According to PBE+U, MgGd2Si2 (magnesium gadolinium silicide) (space group P4/mbm, No. 127) has an energy of formation of -0.7 eV/atom.
According to DFT-PBE, yttrium orthoniobate (space group P-4m2, No. 115) has a calculated band gap of 1.6 eV. In the lab, YNbO4 (monoclinic fergusonite, C2/c) shows a band gap of 4.55 eV (powder, UV-vis diffuse reflectance).
According to r²SCAN+D3(BJ), BiSb3Se3Te3 (space group R3m, No. 160) (-0.75% (001) biaxial strain) has a volume of 30 Å³/atom.
At the SCAN level, Ti4NbN5 (titanium niobium nitride) (space group R-3m, No. 166) (using the Hf4NbN5 cell parameters) shows a density of states within about 0.2 eV of the Fermi level of 0.502 states/eV per atom.
According to DFT-PBEsol, nickel monoaluminide (space group P-6m2, No. 187) (using the AgAl cell parameters) has a density of states within about 0.2 eV of the Fermi level of 0.643 states/eV per atom, a mean Fermi velocity of 4.353 10⁵ m/s and a largest spin moment on one atom of 0.000 μB.
At the HSE06@PBE level, CO8Si3 (space group Cmmm, No. 65) shows a calculated smallest direct gap of 4.005 eV.
At the rev-vdW-DF2 level, CdSnO2 (cadmium tin oxide) (space group P4mm, No. 99) shows a lattice constant a of 3.974 Å, a lattice constant c of 4.411 Å, a density of 6.274 g/cm³ and a mean distance to the nearest neighbour of 2.224 Å.
At the DFT-PBEsol level, Bi2O8SbTa (space group Cm, No. 8) (+0.75% (010) biaxial strain) shows a hole mass (harmonic mean over directions) of 1.477 m_e, an energy relative to the unstrained cell of 0.359 meV/atom and a mean in-plane stress, positive in tension of 0.807 GPa.